DFT results

When rocksalt BaS in Fm-3m (at 4 gigapascals) is calculated with PBE0, the calculated direct band gap is 3.827 eV. In experiments on BaS (NaCl structure, Fm-3m) at ambient pressure, the smallest direct gap is 3.94 eV (2 K, at X).
When ZnO in F-43m (at 4 GPa) is calculated with PBEsol, the calculated direct band gap is 0.614 eV. Experiment gives ZnO (zinc blende, F-43m) at ambient pressure a band gap of 3.27 eV.
When rutile SnO2 (biaxial ε∥ = -3%, (001) plane) is calculated with AM05+SOC, the calculated direct band gap is 1.214 eV. In the lab, SnO2 (P42/mnm) shows a band gap of 3.5 eV (n-type electrode).
When c-BN (biaxial ε∥ = -0.5%, (001) plane) is calculated with PBE0, the calculated direct band gap is 11.30 eV. As measured, BN (hexagonal (h-BN), P63/mmc) has a smallest direct gap of 6.45 eV (film, doped, 300 K, photocurrent excitation spectroscopy).
We ran HSE06@PBE on wurtzite GaN in P6_3mc (biaxial ε∥ = -1.5%, (0001) plane) and found that its calculated direct band gap is 3.302 eV. Experiment gives unstrained GaN (wurtzite, P63mc) a band gap of 3.4 eV (optical).
When zincblende ZnSe (-2.4% biaxial strain parallel to (001), zero out-of-plane strain) is calculated with PBEsol, the calculated direct band gap is 1.402 eV. Measurements on ZnSe (F-43m) find a band gap of 2.7 eV (p-type).
When rhombohedral LaGaO3 in R-3c is calculated with PBE, the calculated direct band gap is 3.897 eV. In experiments on LaGaO3 (Pnma), the band gap is 4.4 eV.
When delafossite AgInO2 in R-3m is calculated with HSE06@PBE, the calculated direct band gap is 2.555 eV. Experimentally, AgInO2 (R-3m) has a smallest direct gap of 3.0 eV (3-layer polytype, powder, diffuse reflectance).
When anatase TiO2 in I41/amd is calculated with PBEsol, the calculated direct band gap is 2.414 eV. When it is measured, the smallest direct gap is 3.98 eV (anatase, experiment quoted from earlier work).
We ran HSE06@PBE on rocksalt CaO and found that its calculated direct band gap is 6.020 eV. When it is measured, the smallest direct gap is 6.88 eV (NaCl type, single crystal, 2 K, direct gap at X point).
When α-Mg3Sb2 is calculated with HSE06@PBE, the calculated direct band gap is 1.736 eV.
We ran PBEsol on diamond cubic Si and found that its calculated direct band gap is 2.516 eV. As measured, it has a smallest direct gap of 3.35 eV (crystalline silicon, E0' transition).